Calculated properties

Task: estimate the DD-r²SCANH result for CSe2 (Cmce) (at 6 GPa).
Answer: calculated band gap Eg 1.5 eV

Q: What does rev-vdW-DF2 give for Al2TeS4 (C2/m) (+1.5% shear strain between [010] and [100])?
A: The calculated band gap Eg is 1.5 eV.

Task: estimate the DFT-HSE06 result for Ga2Se3 (Pnma).
Answer: calculated band gap Eg 2.1 eV
Experiment gives Ga2Se3 (β, Cc) a band gap of 1.98 eV (300 K, indirect, optical absorption).

Q: What does MS1 give for SnAuCu (I4/mmm) (uniaxial [100] strain of +1.2%)?
A: The calculated band gap Eg is 0.0 eV.

Task: estimate the WC result for PdPt6Fe5 (Cmmm).
Answer: calculated band gap Eg 0.0 eV

Q: What does HSE12s give for ScNaTe2 (P6_3/mmc)?
A: The calculated band gap Eg is 1.4 eV.
Experiment gives ScNaTe2 (R-3m) a band gap of 1.2 eV (powder, optical absorption).

Task: estimate the DFT-HSE06 result for K2TeCl4Br2 (I4/mmm).
Answer: calculated band gap Eg 2.9 eV

Task: estimate the PBEsol+DMFT result for Sr2RuAlO6 (Fm-3m) (remark: not the ground state).
Answer: calculated band gap Eg 0.9 eV